Co₂Ge₃Ni₅Si (space group P3m1, no. 156); GGA-PBEsol; mean density of states in a window of roughly ±0.4 eV centred on E_F 0.662 states/eV per atom
FeCu3Ni3 (space group I4mm); EAM (force field); average volume per atom 11.4 A^3/atom
MoPd₄ (space group I4/m, no. 87); MEAM (force field) (remark: without LO-TO splitting); top zone-centre optical mode 224 cm-1
Ag₂CsPS₄ (space group I4̄2m, no. 121); GGA-PBEsol; m_h* (harmonic average over directions) 0.680 m_0; elastic constant C11 62.51 GPa; elastic constant C12 66.17 GPa; elastic constant C13 31.06 GPa; elastic constant C33 48.13 GPa
Be₂Hg₂MgSe₅ (space group I4̄m2, no. 119); GGA-PBEsol; formation energy -0.57 eV atom⁻¹
Mg2CdHgTe4 (space group I-4), -1.5% biaxial strain in the (001) plane; HSE; calculated bandgap energy 1.93 eV
high quartz (O₂Si), +1.6% strain applied along the [0001] axis; GGA-PBEsol; average volume per atom 13.8 A^3/atom [observed: unstrained O2Si (P6222): volume 13.23 Å³/atom (diffraction)]
GaB4As3PSb (space group P1); HSE; average volume per atom 15.5 A^3/atom